Computed values

Li₂BaSnTe₂Se₂ [#42] (constrained to the Li₂SrSnTe₂Se₂ lattice) was studied in N12-SX, where its calculated band-gap energy equals 1.76 eV.
MgCd2ZnO4 [Cm] was studied in HSE06, where its calculated band-gap energy equals 1.72 eV.
Within r2SCAN+rVV10, Mg3BN3 [P4/mmm] (at 16 GPa) is found to have a calculated band-gap energy of 0.52 eV.
Within optB88-vdW, AuCuIn₂Te₄ [#121] is found to have a calculated band-gap energy of 0.00 eV.
Within LDA, Ba₃Sr₃Se₂Te₄ [#5] is found to have a calculated band-gap energy of 1.62 eV.
HgBe₃Te₄ [#38] was studied in HSE06, where its calculated band-gap energy equals 1.40 eV.
Within vdW-DF-cx, nickel(IV) oxide [#186] (-1.5% (0001) biaxial strain) (remark: doubtful: it relaxed to a cell whose proportions differ from the given one's by over 8%) is found to have a calculated band-gap energy of 0.75 eV.
Within HSE12, ordered Mg₀.₆Hg₀.₄Se [#160] (constrained to the Cd₃Hg₂Se₅ lattice) is found to have a calculated band-gap energy of 1.45 eV.
Within AM05, MgAl₃ [#221] (constrained to the MgGa₃ lattice) is found to have a calculated band-gap energy of 0.00 eV.
ordered Be₂Zr₀.₅Ti₀.₅ [#71] (-1% (001) biaxial strain) was studied in HSE06, where its calculated band-gap energy equals 0.00 eV.
Measurements on unstrained In (I4/mmm) find a band gap of 0 eV (a metal, no gap). Within PBEsol, In [I4/mmm] (+2% uniaxial strain along [001], other dimensions held) is found to have a calculated band-gap energy of 0.00 eV.
Measurements on unstrained Ag3PS4 (Pmn21) find an optical gap of 2.43 eV (at room temperature, by diffuse reflectance). silver orthothiophosphate [#215] (+0.5% (111) biaxial strain) was studied in HSE06, where its calculated band-gap energy equals 1.16 eV.
Within PBEsol+DMFT, NbTiGe [#139] is found to have a calculated band-gap energy of 0.00 eV.
Measurements on unstrained Cu3N (anti-ReO3, Pm-3m) find an optical gap of 1.92 eV (UV-vis absorption). Cu3N [Pm-3m] (+3% uniaxial strain along [111]) was studied in HSE06, where its calculated band-gap energy equals 0.91 eV.
MgCuNiAl [#216] (constrained to the MgPtNiAl lattice) was studied in LDA, where its calculated band-gap energy equals 0.00 eV.
stannite-type Cu₂HgSiTe₄ was studied in r²SCAN, where its calculated band-gap energy equals 0.29 eV.